Simulation summary

Calculations on the (101) surface of Y3ScAg2 (P4/mmm) (6.8 Å film) with GGA-PBEsol yield a surface energy of 1.20 J m⁻².
Calculations on Sb4As2Se2S (C2/m) with LDA yield a near-Fermi-level density of states (DOS, window half-width ≈ 0.4 eV) of 0.198 states/eV per atom.
With r²SCAN, we obtain for the (001) face of GeSiO4 (P2_1/c) (9.4 Å thick film) an E_vac − E_VBM of 7.48 eV.
Calculations on the (010) face of Mn-Pt-Zn compound MnPt2Zn8 (Immm) (10.5 Å thick film) with r²SCAN+rVV10 (remark: not the ground state) yield a surface energy of 1.19 J m⁻².
With GGA-PBEsol, we obtain for Bi3Sb2Se (C2/m) a volume of 30.0 A^3/atom.
With r²SCAN, we obtain for the point defect Rb_{Sr} (8-fold site) in Sr2GeO4 (P2_1/c) (1/8 substitution) a total spin moment ms of the cell of 1 μ_B and a largest single-site spin moment (m_max) of 0.432 μ_B.
With HSE, we obtain for the (100) face of Ca-Mg-Ni compound Ca2MgNi2 (Immm) (12.4 Å thick film) a calculated band-gap energy of 0.00 eV.
Calculations on the point defect V_{Cr}^{×} in Cr-Ga compound CrGa4 (Im-3m) (periodic cell with 25 atoms) with HSE12s yield a near-Fermi-level density of states (DOS, window half-width ≈ 0.4 eV) of 0.322 states/eV per atom.
With HSEsol, we obtain for Sr2InTaO6 (strontium indium tantalum oxide) (C2/m) a calculated maximum gap around the Fermi energy of 5.607 eV and a calculated E_LUMO − E_HOMO of 5.607 eV. Experimentally, Sr2InTaO6 (P21/c) has a band gap of 3.84 eV (powder, diffuse reflectance).
Calculations on the (110) surface of Hf2Nb3TiC6 (C2/m) (9.0 Å film) with rev-vdW-DF2 yield a near-Fermi-level density of states (DOS, window half-width ≈ 0.2 eV) of 0.279 states/eV per atom.
With HSE, we obtain for the point defect Rh_{Ag} in chalcopyrite AgAlS2 (I-42d) (1/10 substitution) a calculated E_LUMO − E_HOMO of 1.852 eV, a total spin moment ms of the cell of 2 μ_B and a largest single-site spin moment (m_max) of 1.507 μ_B.
Calculations on the (10-10) face of Ca3AuSn3Ge2 (calcium gold tin germanide) (P-62m) (19.6 Å thick film) with HISS yield a work function Φ of 3.09 eV.
With HSE, we obtain for the (010) face of Ga5P3As2 (Cm) (3.9 Å thick film) a calculated band-gap energy of 2.46 eV. As measured, bulk GaAs0.4P0.6 (alloy, F-43m) has a band gap of 2.1 eV (300 K).
Calculations on the (100) surface of Fr2VOF5 (I4mm) (6.3 Å film) with r²SCAN+rVV10 yield a calculated band-gap energy of 3.38 eV.
With HSE, we obtain for scheelite-type CaMoO4 (I41/a) an average electron effective mass of 2.36 m₀.
With r²SCAN, we obtain for a neutral La interstitial in Ca6LaTe8 (I4/mmm) (30-atom cell) a near-Fermi-level density of states (DOS, window half-width ≈ 0.4 eV) of 0.173 states/eV per atom.
Calculations on the point defect Se_{Te} (next to 3 Cd and 1 Zn) in Cd5ZnTe6 (cadmium zinc telluride) (I222) (1/12 substitution) with HSE yield a calculated maximum gap around the Fermi energy of 0.968 eV and a calculated E_LUMO − E_HOMO of 0.968 eV.
Calculations on the (11-20) surface of BaLaAu4 (P6/mmm) (7.1 Å film) with HSE (remark: doubtful) yield a near-Fermi-level density of states (DOS, window half-width ≈ 0.2 eV) of 0.362 states/eV per atom.
With GGA-PBEsol, we obtain for Sc8Rh4Co2NiPd (P2/m) a near-Fermi-level density of states (DOS, window half-width ≈ 0.4 eV) of 0.579 states/eV per atom and an energy of mixing ΔE_mix (reference states: Sc4Rh2CoPd and Sc4Rh2CoNi, both in space group R-3m) of 0.009 meV atom⁻¹.
With r²SCAN+D3(BJ)-ATM, we obtain for the (11-20) face of BaVRuO6 (barium vanadium ruthenium oxide) (P312) (10.2 Å thick film) (remark: not the ground state) a magnetization M of 0.11 μB/atom.
With r²SCAN, we obtain for the (100) face of Sr-Ag-In compound SrAg5In (I-4m2) (10.8 Å thick film) a calculated band-gap energy of 0.00 eV.
Calculations on a neutral B vacancy in HgB2C8N8 (P-3m1) (38-atom cell) with DD-RSH-CAM (remark: doubtful: the run may have ended in a false, metastable or unconverged electronic or spin state) yield a calculated E_LUMO − E_HOMO of 4.709 eV.
With TPSS, we obtain for PtPdS4 (platinum palladium sulfide) (C2/m) (remark: doubtful: it includes the strain energy of another functional's geometry) an E_form of -0.19 eV per atom.
Calculations on the (010) face of La-Ag-Ga compound La3Ag2Ga4 (C2/m) (9.2 Å thick film) with r²SCAN yield an average nearest-neighbour interatomic distance of 2.780 Å, a distance between the top and bottom atomic planes of the slab of 7.021 Å and a smallest interatomic separation of 2.535 Å.
With HSEsol, we obtain for Ge2SeTe (R3m) a calculated band-gap energy of 0.49 eV.
With PET-OMAD-S (machine-learned potential), we obtain for the Ca-La-Ag-Al compound Ca2LaAg2Al7 (R-3m) a volume of 20.1 A^3/atom.
Calculations on the point defect Sn_{Cd}^{×} (site 2 of 2) in Cd3SnSe4 (cadmium tin selenide) (P4/mmm) (periodic cell with 32 atoms) with GGA-PBEsol yield a near-Fermi-level density of states (DOS, window half-width ≈ 0.4 eV) of 0.183 states/eV per atom.
With r²SCAN+SOC, we obtain for the (10-10) face of Pd-Ag-Cu compound Pd3AgCu2 (P-3m1) (4.7 Å thick film) (remark: doubtful: it includes the strain energy of another functional's geometry) a surface energy of 1.66 J m⁻².
With MACE-MPA-0 (machine-learned potential), we obtain for the La-Ir-Ni-Sn compound La3IrNi2Sn3 (P-62m) (remark: without LO-TO splitting) a highest optical phonon frequency at Γ of 161 cm⁻¹.
With MACE-MPA-0 (machine-learned potential), we obtain for the Au-Cu-In compound Au3Cu2In (Cmmm) a volume of 16.8 A^3/atom.
With r²SCAN, we obtain for ZrCoZn (P-62m) a near-Fermi-level density of states (DOS, window half-width ≈ 0.2 eV) of 0.904 states/eV per atom.
With r²SCAN, we obtain for Sc2O3 (scandium oxide) (R-3c) an arithmetic mean of the Voigt and Reuss shear moduli of 88.93 GPa, a Young's modulus (Voigt–Reuss–Hill average) of 230.5 GPa, an elastic modulus C11 of 331.3 GPa, an elastic modulus C12 of 158.0 GPa, an elastic modulus C13 of 119.0 GPa and an elastic modulus C33 of 261.8 GPa. In experiments on Sc2O3 (Ia-3), the shear modulus is 90.52 GPa (sonic resonance) and the Young's modulus is 225 GPa (ceramic).